DFT results

optB88-vdW run on chalcopyrite cadmium germanium diarsenide finished: single-crystal elastic constant C44 = 33.67 GPa, ν_VRH = 0.290, longitudinal sound velocity vl (polycrystalline) = 4.027 km/s, aggregate shear-wave velocity VS = 2.190 km/s, θD from elastic constants = 243.1 K [measured: C44 42.1 GPa (chalcopyrite, single crystal, 290 K, ultrasonic wave velocity), Poisson's ratio 0.315, longitudinal speed of sound 3.78 km/s, Debye temperature 253 K (single crystal)]
HISS run on Eu2H3Cl (P-3m1), +0.8% biaxial strain in the (0001) plane finished: calculated bandgap energy = 1.87 eV
r²SCAN run on Mn3AsCl2Br (Pm, no. 6) finished: net magnetic moment μ = 2.11 Bohr magnetons per atom
r²SCAN run on La-Rh-Al-In compound La4Rh4AlIn (C2/m, no. 12) finished: enthalpy of formation = -0.82 eV atom⁻¹
MACE-MPA-0+D3(BJ) (machine-learned potential) run on In6AlP5Sb2 (R3m, no. 160), +2.4% biaxial strain in the (0001) plane, other dimensions held finished: E_strain = 13.29 meV per atom, mean in-plane stress (negative in compression) = 3.089 GPa
HSE06 run on CuP2CrSe6 (C2) (remark: doubtful: it includes the strain energy of another functional's geometry) finished: enthalpy of formation = -0.37 eV atom⁻¹
BLYP run on manganous oxide (MnO) (Cm, no. 8), at 8 GPa finished: net magnetic moment μ = 0.00 Bohr magnetons per atom
PBEsol run on Hf-V-Cr-Mn compound Hf6VCrMn8 (I4/mmm, no. 139), on the lattice of Ti6VCrMn8 finished: N(E) within ~0.4 eV of EF = 0.840 states/eV per atom, degree of spin polarisation around EF = -3.63 %, VRH shear modulus G = 107.6 GPa, E_Hill = 291.2 GPa, single-crystal elastic constant C11 = 470.5 GPa, single-crystal elastic constant C12 = 284.9 GPa
r²SCAN run on Sr2AuAsO6 (C2/m, no. 12), +0.75% biaxial strain in the (010) plane (remark: doubtful) finished: electron effective mass = 3.54 m_e
PBEsol run on EuPtAl2 (R3m) finished: bulk modulus B = 72 GPa
vdW-DF2 run on NbPb2S5Se (P3m1, no. 156) finished: calculated bandgap energy = 0.00 eV
PBEsol+DMFT run on HfTi2Cr2N5 (hafnium titanium chromium nitride) (R3m, no. 160) finished: calculated bandgap energy = 0.00 eV
mBEEF run on BaCa3Au6Cu2 (R3m) finished: N(E) within ~0.4 eV of EF = 0.484 states/eV per atom
BEEF-vdW run on Au2CdGeS4 (Amm2) finished: mean atomic volume = 24.5 A^3/atom
PET-OMAD-S (machine-learned potential) run on Mg2Cd5S5Se2 (R3m, no. 160) finished: single-crystal elastic constant C44 = 39.55 GPa, ν_VRH = 0.282, longitudinal sound velocity vl (polycrystalline) = 4.680 km/s, aggregate shear-wave velocity VS = 2.578 km/s, θD from elastic constants = 316.0 K
PET-OMat-S (machine-learned potential) run on ScZrCoSi2 (C2/m) finished: softest optical mode frequency at q = 0 (negative if unstable) = 121.5 cm-1